First-principles data

Crystal & Symmetry & System & Functional & Remark & Result & observed \\
\hline
Fe3CoAl4 & I4/mmm & - & r²SCAN & - & compression modulus 133 GPa & - \\
chalcopyrite CuAlSe2 & - & light: 450, lifetime: 1, gap: HSE06, bands: semilocal, shift: 0.34 & AMSET (on r2SCAN's bands) & with an input set by hand & electron mobility μn in the solar cell 850.7 cm²/(V s); μp in the cell 65.8 cm²/(V s) & - \\
Gd2Si2O7 & P21/c & - & r²SCAN & - & cell volume per atom 11.9 Å^3/atom & Gd2Si2O7 (P-1): volume 12.29 Å³/atom (diffraction) \\
PtIr2O6 & Pnma & - & r²SCAN & - & ρ 11.42 g/cm^3; decomposition energy (negative if stable) 21 meV atom⁻¹; cohesive energy of the solid 4.93 eV atom⁻¹; electronic density of states at the Fermi level N(EF) 0.31 per eV per atom & - \\
MgVO2 & P2/c & - & r²SCAN & - & heat of formation -2.60 eV atom⁻¹ & - \\
Pr3Lu3CrSbTe & P-6 & double counting: fixed, bands: r2scan, kelvin: 600 & r2SCAN+DMFT at 600 K with a fixed double counting, paramagnetic & 4f levels left out; 4f moments left out & DMFT gap in the paramagnetic phase 0.0 eV; mass renormalisation factor within DMFT 1.38; linear specific-heat coefficient γ (DMFT, per f.u.) 30.8 mJ/(mol K²); long-time local moment from DMFT 1.57 μ_B; instantaneous on-site magnetic moment m_inst (DMFT) 2.71 μ_B & - \\
Ti5B4S3 & P-6m2 & - & PBEsol & - & heat of formation -1.36 eV atom⁻¹ & - \\
Ca2VMoN4 & P63/mmc & - & r²SCAN & - & cell volume per atom 11.1 Å^3/atom & - \\
MnGa(AsO4)2 & C2/c & - & HSE06 & - & heat of formation -1.53 eV atom⁻¹ & - \\
Zr3O & P63/mmc & (0001) surface & r²SCAN & - & E_vac − EF 4.00 eV & - \\
Ag2Ge2RuS5 & P1 & - & r2SCAN+rVV10 & - & ρ 5.20 g/cm^3; decomposition energy (negative if stable) 85 meV atom⁻¹; cohesive energy of the solid 3.97 eV atom⁻¹; electronic density of states at the Fermi level N(EF) 0.15 per eV per atom & - \\
MoRu7 & P-6m2 & - & r²SCAN & - & magnetic moment per atom 0.00 μB per atom & - \\
Ca2Sb2O7 & P3121 & - & r²SCAN & - & cell volume per atom 12.7 Å^3/atom & Ca2Sb2O7 (Fd-3m): volume 12.27 Å³/atom (diffraction) \\
Si4C2ON2 & Pnma & - & r²SCAN & - & shear modulus 113 GPa; Young's modulus 261 GPa & - \\
Mn2VS3 & R-3m & - & r2SCAN+rVV10 & - & magnetic moment per atom 0.00 μB per atom & - \\
PdOsS3 & P-1 & - & r2SCAN+rVV10 & - & cell volume per atom 16.9 Å^3/atom & - \\
HfZr3O8 & P-1 & - & r²SCAN & - & heat of formation -3.76 eV atom⁻¹ & - \\
Mg2TaN3 & Immm & - & B3LYP & - & calculated electronic band gap 1.72 eV & - \\
SrZrO3 & R-3c & - & r²SCAN & - & magnetic moment per atom 0.00 μB per atom & - \\
Ca2CuO3 & Immm & - & r2SCAN+U & - & compression modulus 125 GPa & - \\
Cu2ZnSi4CO12F2 & P-1 & - & r2SCAN+U+rVV10 & - & heat of formation -2.37 eV atom⁻¹ & - \\
Sr3NiO4 & Pnnm & - & r2SCAN+U & - & cell volume per atom 14.8 Å^3/atom & - \\
Mn6CoIr & I4/mmm & - & r²SCAN & - & energy lowering from the most stable collinear to a spiral spin structure 0.0 meV per magnetic atom; magnitude of the spin-spiral wave vector q 0 ° per nm; canting angle from collinear alignment of the spin spiral's closest spins that rotate relative to each other 0.00 degrees; portion of the energy cost of twisting the magnetic order offset by frustrated couplings 55 % & - \\
Pt8ReO4(PO4)(SO4)6 & P2 & - & HSE06 & - & calculated fundamental gap including spin–orbit effects 1.35 eV & - \\
Zn3TiO5 & P-3c1 & - & r²SCAN & - & ρ 5.24 g/cm^3; decomposition energy (negative if stable) 83 meV atom⁻¹; cohesive energy of the solid 4.71 eV atom⁻¹ & - \\
CaSiO2 & P-1 & - & r²SCAN & - & calculated minimum vertical gap between the valence and conduction bands 0.73 eV & - \\
Lu2NiO4 & Pbca & - & r2SCAN+U & - & magnetic moment per atom 0.00 μB per atom & - \\
NaMg3Fe2H12 & Pn-3m & - & r²SCAN & - & cell volume per atom 7.6 Å^3/atom & - \\
Ba7Ir6O19 & C2/m & - & r²SCAN & - & heat of formation -1.90 eV atom⁻¹ & - \\
IrTeF7 & P21/c & - & r2SCAN+rVV10 & - & calculated minimum vertical gap between the valence and conduction bands 2.00 eV & - \\
K2Si2O5·10H2O & C2 & - & r2SCAN+rVV10 & - & ρ 2.05 g/cm^3; decomposition energy (negative if stable) 11 meV atom⁻¹; cohesive energy of the solid 4.05 eV atom⁻¹ & - \\
MgNiO2 & R-3m & - & r2SCAN+U & - & heat of formation -2.14 eV atom⁻¹ & - \\